Simulation summary

1. TiS2 (space group P63/mmc), -1% uniaxial strain along [0001]: rVV10 (remark: without LO-TO splitting) highest optical phonon frequency at Γ 371 cm⁻¹
2. Ga₅AlP₆ (space group #21): DFT (PBEsol) (remark: doubtful: it includes the strain energy of another functional's geometry) E_f -0.5 eV atom⁻¹
3. NbW3S8 (space group P-6m2), at 1 GPa: optB88-vdW (remark: doubtful) electronic DOS in a window of about ±0.4 eV centered on the Fermi energy 0.188 states/eV per atom
4. ZrTiGe4O12 (space group C2): TPSS (remark: doubtful: it includes the strain energy of another functional's geometry) E_f -2.1 eV atom⁻¹
5. TiMoSe2Te2, sheet: DFT (PBE) workfunction 4.6 eV
6. CsCl-type CsH (space group Pm-3m), +1.5% shear strain between [110] and [001]: MACE-MPA-0 (machine-learned potential) ΔE vs. the undeformed cell 0.109 meV per atom, shearing stress 0.081 GPa
7. BaCaRu2O6 (space group P4/mmm), on the lattice of BaCaSn2O6: DFT-LDA electronic DOS in a window of about ±0.2 eV centered on the Fermi energy 0.693 states/eV per atom, spin polarization P close to the Fermi level 12.59 %, largest local magnetic moment (spin contribution) 1.110 μ_B
8. La2FeAlO6 (space group P4/mmm), at 20 GPa: r2SCAN meta-GGA (remark: doubtful) magnetic moment 0.2 μB/atom
9. Al₂PAs (space group #8): PBEsol+D3(BJ) calculated bandgap energy 1.3 eV
10. Mg₂CdZnSe₄ (space group #166): DFT (PBEsol) (remark: doubtful) average electronic part of the relative permittivity 9.010, long-wavelength index of refraction (isotropic average) 3.002
11. caesium silver bismuth bromide double perovskite, -2.4% (001) biaxial strain, out-of-plane dimension fixed: PET-MAD-S 1.6 (machine-learned potential) ΔE vs. the undeformed cell 7.877 meV per atom, average in-plane stress (σxx + σyy)/2 (tensile > 0) -1.580 GPa
12. In₂GeSiO₇ (space group #8), uniaxial strain ∥ [100]: -1%: DFT (PBEsol) ΔE vs. the undeformed cell 0.454 meV per atom, axial stress under uniaxial loading (tensile positive) -0.990 GPa
13. L12 Ni₃Pt (space group #221), (001) biaxial strain, ε = +0.75%: DFT (PBE) calculated bandgap energy 0.0 eV
14. defect chalcopyrite mercury gallium sulfide: r2SCAN meta-GGA average volume per atom 23 Å³ per atom; vs measured: volume = 22.21 Å³/atom (diffraction)
15. Sn₂Ge₂SeS (space group #99): DFT-LDA E_f -0.1 eV atom⁻¹
16. GeSnO₄ (space group #173): DFT (PBEsol) crystallographic density Dx 3.457 g/cm3, average distance from each atom to its closest neighbor 1.773 Å, lattice constant a 5.393 Å, cell length c 9.741 Å, mean bond length between the Sn site and its 4 nearest neighbours 1.939 Å